Calculated properties

* rhombohedral lanthanum orthoferrite in R-3c, No. 167: PBEsol+SOC density of electronic states g(E) within roughly 0.2 eV on either side of the Fermi level 0.593 states/eV per atom, maximum spin magnetic moment on a single atom 3.169 μ_B, largest magnitude of the atomic orbital moment μL 0.061 μ_B [experiment: LaFeO3 (Pnma): ordered moment 4.4 μB (for Fe, 110 K, neutron powder diffraction)]
* tetragonal Ac2SeSBr2 in P-4m2, No. 115, +1% (001) biaxial strain: PBEsol mean atomic volume 32.3 Å^3/atom
* cubic potassium silver zirconium selenide (KAg3ZrSe4) in P-43m, No. 215, -0.8% uniaxial strain parallel to [110]: r²SCAN lowest optical phonon frequency at Γ (imaginary shown as negative) 36.13 cm-1
* K2SeI4 in I4/mmm: WC calculated bandgap 1.36 eV
* hexagonal Mo3Rh intermetallic in P63/mmc, No. 194, constrained to the Ru3Rh lattice: r2SCAN+SOC density of electronic states g(E) within roughly 0.2 eV on either side of the Fermi level 1.122 states/eV per atom
* orthorhombic CaLaNiCu intermetallic in Amm2, No. 38, -4.5% uniaxial deformation along [001], cell otherwise fixed: PBEsol density of electronic states g(E) within roughly 0.2 eV on either side of the Fermi level 0.723 states/eV per atom, average electron speed at the Fermi level 3.625 10⁵ m/s, ΔE vs. the undeformed cell 10.28 meV atom⁻¹, uniaxial stress (+ tensile, − compressive) -3.498 GPa
* monoclinic CdPbC4N4S4 in C2, No. 5: r²SCAN (remark: doubtful: it relaxed to a cell whose proportions differ from the given one's by over 8%; without LO-TO splitting) highest-frequency Γ mode without LO–TO splitting 2055 cm-1
* tetragonal NaLi2BrI2 in I4/mmm, No. 139, at 4 gigapascals: AM05 calculated lowest direct bandgap 4.506 eV